DFT results

Ti$_{2}$Nb$_{4}$Ni$_{5}$Ru in No. 107 by r2SCAN -> mean atomic volume 14 Å³/atom
CoCrF$_{6}$ in No. 148 by r2SCAN (remark: not the ground state; doubtful: the run may have ended in a false, metastable or unconverged electronic or spin state; without LO-TO splitting) -> maximum zone-center phonon frequency (no LO-TO splitting) 755 cm-1
CsCl-type LaCd in Pm-3m by r2SCAN -> mean atomic volume 30 Å³/atom; vs expt.: volume 29.89 Å³/atom (diffraction)
Zr$_{3}$C in No. 167 by AM05 -> mean atomic volume 18 Å³/atom
NbTi$_{3}$C$_{2}$N$_{2}$ in No. 139, with the lattice vectors of HfTi$_{3}$C$_{2}$N$_{2}$ by PBEsol -> phonon-limited basal-plane resistivity at room temperature 22.21 μΩ cm, phonon-limited electrical resistivity ρ$_{c}$ at room temperature 30.27 μΩ cm, e-ph coupling constant 0.663, mean free path l$_{e}$ of conduction electrons at room temperature 4.050 nm
Y2Ni2Cu in Immm by PBEsol -> density of states within about 0.2 eV of the Fermi energy 0.608 states/eV per atom, Voigt–Reuss–Hill shear modulus 28.55 GPa, Hill-averaged Young's modulus 78.41 GPa, Poisson's ratio from the Hill-averaged bulk and shear moduli 0.373, longitudinal wave velocity of the polycrystalline aggregate 4.525 km/s, transverse elastic wave velocity in the polycrystal 2.034 km/s
AlVGe in P4/nmm by PBEsol (remark: without LO-TO splitting) -> maximum zone-center phonon frequency (no LO-TO splitting) 347 cm-1
SrGeS$_{2}$ in No. 166 by PBEsol -> C$_{13}$ 46.63 GPa, C$_{33}$ 99.73 GPa, C$_{44}$ 52.88 GPa, Poisson's ratio from the Hill-averaged bulk and shear moduli 0.251, longitudinal wave velocity of the polycrystalline aggregate 5.227 km/s, transverse elastic wave velocity in the polycrystal 3.014 km/s
RuRh3 in Cmmm by r2SCAN (remark: without LO-TO splitting) -> maximum zone-center phonon frequency (no LO-TO splitting) 234 cm-1
MgAuZn$_{2}$Se$_{4}$ in No. 121 by BLYP -> density of states within about 0.2 eV of the Fermi energy 0.726 states/eV per atom
BaEu4Cd in P4/mmm by HSE06 (remark: doubtful: it relaxed to a cell whose proportions differ from the given one's by over 8%) -> computed band gap 0.0 eV
HfSiC2 in P3m1 by BLYP -> computed band gap 1.4 eV
ordered Sn$_{0.25}$Ge$_{0.375}$Si$_{0.375}$ in No. 6 by PBEsol -> formation energy from the elements 0.1 eV per atom
ordered In$_{0.5}$Al$_{0.5}$Se in No. 9 by PBEsol -> hole conductivity effective mass (directional harmonic mean) 0.509 m_e, Voigt–Reuss–Hill shear modulus 14.66 GPa, Hill-averaged Young's modulus 37.09 GPa, Poisson's ratio from the Hill-averaged bulk and shear moduli 0.265, longitudinal wave velocity of the polycrystalline aggregate 3.085 km/s
In$_{2}$Al$_{5}$Sb$_{4}$As$_{3}$ in No. 160, pressure: 3 GPa by LC-ωPBE+SOC -> computed E$_{g}$^dir 5.523 eV
wurtzite CdO in P63mc by MS2 -> computed band gap 0.0 eV; vs expt.: CdO (Fm-3m): optical gap 2.1 eV (mostly optical gaps, may exceed electronic gap)